First-principles data

CdCl4CuH8O4 (P-1) was studied in BEEF-vdW, where its largest single-site spin moment (m_max) equals 0.573 μ_B. Within rMS-RPBEl, a neutral H interstitial in RaSr2F6 (I4/mmm) (36-atom cell) (remark: doubtful: differences from other cells or methods may come from unequal k-meshes, smearings or other settings) is found to have a largest single-site spin moment (m_max) of 0.380 μ_B. Within HLE17, NiO4Te (P-1) is found to have a largest single-site spin moment (m_max) of 1.608 μ_B. Sm6O6TeS2 (P-31m) was studied in PBEsol, where its largest single-site spin moment (m_max) equals 5.073 μ_B. Within r2SCAN+rVV10, PbSb2O6-type manganese antimonate is found to have a largest single-site spin moment (m_max) of 4.487 μ_B. As measured, MnSb2O6 (P321) has an ordered moment of 4.12 μB (for Mn, 6 K, neutron powder diffraction). Within HSE06, Co3Se4 (C2/m) is found to have a largest single-site spin moment (m_max) of 2.520 μ_B. Within WC, neutral Vac_Sc (site 4 of 4) in Al2InN7Sc4 (Cm) (42-atom host supercell) is found to have a largest single-site spin moment (m_max) of 0.362 μ_B. Within r2SCAN, Cs2PuO2Cl4 (C2/m) is found to have a largest single-site spin moment (m_max) of 2.365 μ_B. trirutile-type nickel tantalate was studied in GAM, where its largest single-site spin moment (m_max) equals 1.551 μ_B. Measurements on NiTa2O6 (P42/mnm) find an ordered moment of 1.93 μB (tri-rutile, for Ni, 2 K, neutron powder diffraction). MnB2TiO6 (R-3) was studied in BEEF-vdW, where its largest single-site spin moment (m_max) equals 4.484 μ_B. Within AM05, iron indium selenide (FeIn2Se4) (I-4) is found to have a largest single-site spin moment (m_max) of 3.452 μ_B. Zn_Ga (site 2 of 8) in ordered GaSe0.625S0.375 (P3m1) (1 out of 24) was studied in Hartree-Fock, where its largest single-site spin moment (m_max) equals 0.167 μ_B.